Crystal & Symmetry & System & Theory & Remark & Result & experiment \\
\hline
β-Ta2N & - & - & GGA-PBEsol & - & crystallographic density Dx 15.90 g/cm3; average nearest-neighbor distance 2.137 Å; cell length a 5.260 Å; c 4.916 Å; average distance from the Ta site to its 3 nearest neighbors 2.144 Å & a = 5.255, c = 4.919 Å (trigonal); Ta2N (hexagonal, P63/mmc): density = 15.86 g/cm³ (theoretical density) \\
YInAlN3 & P-3m1, trigonal & P-3m1 ordering, 0% unlike pairs & GGA-PBE & - & crystallographic density Dx 6.248 g/cm3; average nearest-neighbor distance 2.263 Å; cell length a 3.249 Å; c 15.86 Å & - \\
YAlN2 & P3m1 & - & GGA-PBE & - & crystallographic density Dx 4.157 g/cm3; average nearest-neighbor distance 2.021 Å; cell length a 3.461 Å; c 16.62 Å; average distance from the Y site to its 4 nearest neighbors 2.212 Å & - \\
CaSnZnO3 & P4mm, tetragonal & - & rev-vdW-DF2 & - & crystallographic density Dx 4.827 g/cm3; average nearest-neighbor distance 2.133 Å; cell length a 3.941 Å; c 12.06 Å; average distance from the Ca site to its 4 nearest neighbors 2.266 Å & - \\
PbTiO3 & P63/mmc & - & GGA-PBEsol & - & crystallographic density Dx 8.079 g/cm3; average nearest-neighbor distance 2.063 Å; cell length a 5.608 Å; average distance from the Pb site to its 12 nearest neighbors 2.832 Å & PbTiO3 (perovskite, P4mm): density = 8.014 g/cm³ (from unit-cell volume) \\
PbSnO3 & Amm2, orthorhombic & - & GGA-PBE & - & crystallographic density Dx 8.624 g/cm3; average nearest-neighbor distance 2.129 Å; cell length a 4.132 Å; b-axis lattice constant 5.872 Å; c 5.934 Å; average distance from the Sn site to its 6 nearest neighbors 2.092 Å & PbSnO3 (phase not stated): density = 8.1 g/cm³ \\
In2B3Sb5 & R3m, rhombohedral & - & GGA-PBEsol & - & crystallographic density Dx 6.228 g/cm3; average nearest-neighbor distance 2.389 Å; cell length a 3.559 Å; c 63.51 Å; average distance from the B site to its 4 nearest neighbors 2.227 Å & - \\
CaSrTi2O6 & P4mm, tetragonal & - & GGA-PBEsol & - & crystallographic density Dx 4.547 g/cm3; average nearest-neighbor distance 2.031 Å; cell length a 3.861 Å; c 7.826 Å; average distance from the Ca site to its 12 nearest neighbors 2.730 Å & - \\
Sn2SSe & P4/mmm & - & GGA-PBEsol & - & crystallographic density Dx 5.776 g/cm3; average nearest-neighbor distance 2.925 Å; cell length a 4.137 Å; c 5.853 Å; average distance from the Sn site to its 6 nearest neighbors 2.926 Å & - \\
Li6AsO5Cl & F-43m, cubic & (001) biaxial strain, ε = +1.5% & GGA-PBEsol & - & crystallographic density Dx 2.568 g/cm3; average nearest-neighbor distance 1.935 Å; minimum first-shell coordination distance d_min of Li 1.946 Å; largest Li–ligand distance in the first coordination shell 1.976 Å; εzz (z normal to the (001) plane) -1.371 % & - \\
ZrSnS4 & P-4m2, tetragonal & - & GGA-PBEsol & - & crystallographic density Dx 4.450 g/cm3; average nearest-neighbor distance 2.511 Å; cell length a 4.350 Å; c 6.669 Å; average distance from the Zr site to its 4 nearest neighbors 2.477 Å & - \\
TiSiC2 & P63mc & - & GGA-PBEsol & - & crystallographic density Dx 3.595 g/cm3; average nearest-neighbor distance 1.912 Å; cell length a 3.222 Å; c 10.27 Å; average distance from the Ti site to its 4 nearest neighbors 2.001 Å & - \\
Ba2H3NO6 & P-62m, hexagonal & - & r²SCAN & - & crystallographic density Dx 4.053 g/cm3; average nearest-neighbor distance 1.365 Å; cell length a 6.940 Å; c 3.809 Å; average distance from the Ba site to its 15 nearest neighbors 2.938 Å & a = 6.907, c = 3.803 Å (single crystal, single-crystal X-ray diffraction) \\
YInGaSb3 & C2/m, monoclinic & - & GGA-PBEsol & - & crystallographic density Dx 6.861 g/cm3; average nearest-neighbor distance 2.865 Å; cell length a 18.83 Å; b-axis lattice constant 4.239 Å; c 8.129 Å; conventional unit-cell parameter β 107.7 ° & - \\
WN & P6_3/mmc, hexagonal & - & GGA-PBEsol & - & crystallographic density Dx 16.39 g/cm3; average nearest-neighbor distance 2.161 Å; cell length a 2.836 Å; c 11.51 Å; min. NN distance for W 2.142 Å & WN (hexagonal, P-6m2): density = 15.94 g/cm³ \\
CoMo3 & Immm, orthorhombic & - & GGA-PBEsol & not the ground state & crystallographic density Dx 10.13 g/cm3; average nearest-neighbor distance 2.607 Å; cell length a 3.154 Å; b-axis lattice constant 4.291 Å; c 8.401 Å; average distance from the Co site to its 8 nearest neighbors 2.664 Å & - \\
MgRuAs2 & R3m, rhombohedral & - & GGA-PBE & - & crystallographic density Dx 4.807 g/cm3; average nearest-neighbor distance 2.420 Å; cell length a 4.012 Å; c 20.46 Å; avg. 1NN shell distance (As site) 2.477 Å & - \\
Ga3P2Sb & P3m1, trigonal & - & r²SCAN & - & crystallographic density Dx 4.740 g/cm3; average nearest-neighbor distance 2.401 Å; cell length a 4.012 Å; c 9.871 Å; average distance from the Ga site to its 4 nearest neighbors 2.464 Å & - \\
Sc4YB2N7 & Cm & - & GGA-PBE & - & crystallographic density Dx 3.814 g/cm3; average nearest-neighbor distance 1.873 Å; cell length a 14.34 Å; b-axis lattice constant 3.015 Å; c 8.321 Å; conventional unit-cell parameter β 109.9 ° & - \\
Cs4SnS4 & P-43m, cubic & (001) biaxial strain, ε = +2.4% & GGA-PBEsol & - & crystallographic density Dx 3.766 g/cm3; average nearest-neighbor distance 2.892 Å; minimum first-shell coordination distance d_min of Cs 3.484 Å; largest Cs–ligand distance in the first coordination shell 3.756 Å; εzz (z normal to the (001) plane) -1.415 % & - \\
SiSe2 & P3_121, trigonal & - & GGA-PBEsol & - & crystallographic density Dx 4.161 g/cm3; average nearest-neighbor distance 2.303 Å; cell length a 5.978 Å; c 7.198 Å; average distance from the Se site to its 2 nearest neighbors 2.305 Å & SiSe2 (phase not stated): density = 3.665 g/cm³ \\
ordered AlSe0.75S0.25 & P3m1, trigonal & - & PBE+D3(BJ) & - & crystallographic density Dx 3.302 g/cm3; average nearest-neighbor distance 2.418 Å; cell length a 3.684 Å; c 16.13 Å; average distance from the Al site to its 4 nearest neighbors 2.454 Å & - \\
SnC & R3m, rhombohedral & - & GGA-PBE & - & crystallographic density Dx 6.603 g/cm3; average nearest-neighbor distance 2.201 Å; cell length a 3.595 Å; c 44.07 Å; average distance from the Sn site to its 4 nearest neighbors 2.202 Å & - \\
Co3Pd2 & I4/mmm & spins alternating (110) planes & GGA-PBEsol & - & crystallographic density Dx 10.70 g/cm3; average nearest-neighbor distance 2.488 Å & - \\